DFT results

crystal  space group  case  expt.  functional  remark  net magnetic moment [μB per atom]
Cs2NaTiBr6  -  slab model of the (110) surface, with a thickness of about 8 Å  -  DFT (r2SCAN)  -  0.10
1T-VBr2  -  2D form, number of layers: 4  -  rVV10  not the ground state  1.00
orthorhombic CrAsTe  Pca21  (100) facet, 9.4-Å-thick slab  -  hybrid DFT (HSE06)  -  1.00
TiPt2Al  -  slab model of the (110) surface, ~8 Å thick, outermost Al replaced by Ga  -  DFT (r2SCAN)  -  0.21
Tb2O2Te  I4/mmm  -  -  hybrid DFT (HSE06)  -  2.40
cubic MgYCo4  F-43m  -  -  DFT-LDA  -  0.74
cubic CrRuIrGa  F-43m  (110) facet, 6.3-Å-thick slab  -  PBEsol+SOC  not the ground state  0.46
monoclinic EuGa  C2/m  -  -  HISS  -  3.55
cubic Fe7InCN  F-43m  -  -  LAK  -  1.91
Heusler Co2MnGa  -  (110) facet, 8.0-Å-thick slab  -  DFT (r2SCAN)  -  1.36
pyroxene-type FeGeO3  -  (001) facet, 7.5-Å-thick slab  -  DFT (r2SCAN)  -  0.80
monoclinic Cs2PuO2Br4  C2/m  -  -  DFT (PBEsol)  -  0.22
Mn5Ge  -  (100) film, about 7 Å thick, with Cu for the outermost Mn  -  HSE12s  -  2.02
orthorhombic RhCo6Pd  Amm2  -  -  DFT (r2SCAN)  -  1.56
tetragonal Fe3Co2  P4/mmm  -  -  r2SCAN+rVV10  -  2.43
Ta2Co3Sn  -  slab model of the (10-10) surface, thickness ≈ 13 Å, indices referred to the ordered cell, Fe substituted for the outermost Co  -  DFT (r2SCAN)  -  1.07
tetragonal Fe2Ir3Zn  P4/mmm  (110) facet, 7.6-Å-thick slab  -  DFT (r2SCAN)  -  1.22
Sr2YCu3O6  -  (101) film, about 11 Å thick (on the ordered crystal's own axes), with Au for the outermost Cu  -  HSE12  -  0.11
FeNb2O6  C2/m  (001) surface, 17.9 Å film  -  DFT (PBEsol)  -  0.44
monoclinic CoPt3Cu8Al2  Pm  -  -  hybrid DFT (HSE06)  -  0.18
tetragonal VGeO4  I41md  (110) facet, 8.9-Å-thick slab  -  mBEEF  -  0.17
tetragonal Mn3Fe4  I4mm  (100) facet, 4.9-Å-thick slab  -  DFT (r2SCAN)  -  2.94
tetragonal UCuSb2  P4/nmm  (100) facet, 6.4-Å-thick slab  -  optB86b-vdW+SOC  -  0.47
cubic EuPtGe  P213  (001) facet, 6.5-Å-thick slab  -  DFT (PBEsol)  -  2.30
orthorhombic Fe3PtPd2  Pmmm  (110) facet, 6.5-Å-thick slab  -  DFT (PBEsol)  -  1.71
monoclinic WV3Se8  Cm  2D form, number of layers: 2  -  HSE06+D3(BJ)  -  0.25
orthorhombic Cs2MnSnTe4  Fddd  -  -  DFT (PBEsol)  -  0.62
SrNiF4  -  slab model of the (010) surface, approximately 7 Å thick, indexed in the unit cell of the ordered structure  -  vdW-DF-cx  not the ground state  0.33
Mn2IrPtSn2  P-4m2  -  MnPt0.5Ir0.5Sn (alloy, cubic half-Heusler, F-43m): saturation moment per atom 0.9267 μB (5 K, SQUID-VSM isothermal magnetisation)  WC  doubtful  1.19
FePt4Pd  P4/mmm  (110) surface, 3.9 Å film  -  HISS  -  0.67
monoclinic VNbO4  P2/c  (001) facet, 7.5-Å-thick slab  -  DFT (r2SCAN)  -  0.33
trigonal Sn2NiF6  P-3  (10-10) facet, 20.3-Å-thick slab  -  HSE03  -  0.22